Computed values

When MgAgAs-type TiPtGe is calculated with LAK, the cell volume per atom is 18.0 A^3/atom. When TaW2 (Fmmm) is calculated with DFT (PBEsol), the cell volume per atom is 16.2 A^3/atom. When TiH2 (P42/mnm) is calculated with PET-OMat-S (machine-learned potential) (remark: doubtful: it relaxed to a cell whose proportions differ from the given one's by over 8%), the cell volume per atom is 8.0 A^3/atom. Measurements on TiH2 (Fm-3m) find a volume of 7.25 Å³/atom (diffraction). When AlB₂N₂P (P3m1) (biaxial ε∥ = -3%, (0001) plane) is calculated with BLYP, the cell volume per atom is 9.6 A^3/atom. When HfZrCN (P3m1) is calculated with RPBE, the cell volume per atom is 12.7 A^3/atom. We ran PET-OMAD-S (machine-learned potential) on L10 NiCu (P4/mmm) and found that its cell volume per atom is 10.8 A^3/atom. We ran TPSS on zinc-blende CdSe (F4̄3m) and found that its cell volume per atom is 29.7 A^3/atom. In the lab, CdSe (P63mc) shows a volume of 28.05 Å³/atom (diffraction). When zinc-blende AlAs (+1.6% axial strain in the [001] direction) is calculated with r²SCAN+D3(BJ), the cell volume per atom is 22.8 A^3/atom. In experiments on unstrained AlAs (F-43m), the volume is 22.67 Å³/atom (diffraction). We ran MACE-MPA-0 (machine-learned potential) on TaCo2Al (P4/mmm) (remark: doubtful: it relaxed to a cell whose proportions differ from the given one's by over 8%) and found that its cell volume per atom is 13.0 A^3/atom. When PbFI (P4/nmm) is calculated with PET-OMAD-S (machine-learned potential), the cell volume per atom is 26.4 A^3/atom. In experiments on it, the volume is 26.33 Å³/atom (293 K, diffraction). We ran DFT (PBEsol) on Y₂C (R3̄m) (-3% axial strain in the [0001] direction) and found that its cell volume per atom is 21.8 A^3/atom. Experimentally, unstrained Y2C (R-3m) has a volume of 22.71 Å³/atom (diffraction). We ran PET-OMAD-S (machine-learned potential) on ScTi₃N₄ (Pm3̄m) and found that its cell volume per atom is 9.7 A^3/atom. We ran DFT (PBEsol) on Ca3NSb (Pm-3m) (+0.8% uniaxial strain along [001]) and found that its cell volume per atom is 22.3 A^3/atom. In experiments on unstrained Ca3NSb (Pm-3m), the volume is 22.87 Å³/atom (diffraction). We ran DFT (PBEsol) on Ga3P2Sb (P3m1) and found that its cell volume per atom is 22.8 A^3/atom. We ran PET-OMat-S (machine-learned potential) on ZrTi₃N₂ (Amm2) and found that its cell volume per atom is 13.4 A^3/atom. When Rb₂AgBiCl₆ (Fm3̄m) is calculated with SCAN, the cell volume per atom is 30.6 A^3/atom. When α-CsCl (Pm-3m) is calculated with DFT (PBEsol), the cell volume per atom is 33.5 A^3/atom. When it is measured, the volume is 35.04 Å³/atom (diffraction). When B19 WIr (biaxial ε∥ = +1.5%, (001) plane) is calculated with r2SCAN meta-GGA, the cell volume per atom is 15.2 A^3/atom. Experiment gives unstrained WIr (Pmma) a volume of 14.78 Å³/atom (diffraction). We ran DFT (PBE) on sudburyite (PdSb) (P6₃/mmc) and found that its cell volume per atom is 21.1 A^3/atom. In the lab, it shows a volume of 20.10 Å³/atom (diffraction). We ran rigid-ion Morse (force field) on rhombohedral BaTiO3 (R3m) (remark: doubtful) and found that its cell volume per atom is 12.8 A^3/atom. In experiments on it, the volume is 12.83 Å³/atom (diffraction). We ran MS2 on rutile ZnF₂ (P4₂/mnm) (at a pressure of 3 GPa) and found that its cell volume per atom is 11.4 A^3/atom. Experimentally, ZnF2 (P42/mnm) at ambient pressure has a volume of 11.55 Å³/atom (diffraction). When ZrTiO₄ (I4₁/amd) is calculated with PET-OMAD-S (machine-learned potential), the cell volume per atom is 12.2 A^3/atom. We ran DFT-LDA on RuOsAl₄ (Cmmm) and found that its cell volume per atom is 13.5 A^3/atom. We ran PBE+D3(BJ) on Sr2TeSe (P4/mmm) and found that its cell volume per atom is 33.5 A^3/atom. We ran DFT (PBEsol) on RbO₃Br (R3m) and found that its cell volume per atom is 17.6 A^3/atom. We ran revPBE on Cr3Si-type Nb₃Sb and found that its cell volume per atom is 18.9 A^3/atom. Measurements on Nb3Sb (Pm-3n) find a volume of 18.24 Å³/atom (diffraction). When hexagonal CdTe is calculated with Stillinger-Weber (force field), the cell volume per atom is 34.0 A^3/atom. Measurements on CdTe (F-43m) find a volume of 34.01 Å³/atom (diffraction). We ran r2SCAN meta-GGA on 3R-CaSi₂ (R3̄m) (+1.2% axial strain in the [112̄0] direction) and found that its cell volume per atom is 22.6 A^3/atom. Experimentally, unstrained CaSi2 (P-3m1) has a volume of 22.25 Å³/atom (diffraction). We ran PET-OMAD-S (machine-learned potential) on fcc Ca (Fm-3m) (at 1.5 GPa) and found that its cell volume per atom is 37.5 A^3/atom. Experimentally, Ca (Fm-3m) at ambient pressure has a volume of 43.34 Å³/atom (diffraction). We ran DFT (PBEsol) on Ir3Rh (P-6m2) and found that its cell volume per atom is 14.0 A^3/atom. When D022 NbPd₃ (I4/mmm) is calculated with DFT (PBE), the cell volume per atom is 15.6 A^3/atom. In the lab, NbPd3 (I4/mmm) shows a volume of 14.90 Å³/atom (diffraction). We ran DFT (PBEsol) on zinc-blende CdS (F-43m) (-1.5% biaxial strain in the (111) plane) and found that its cell volume per atom is 24.4 A^3/atom. Measurements on unstrained CdS (F-43m) find a volume of 24.81 Å³/atom (diffraction).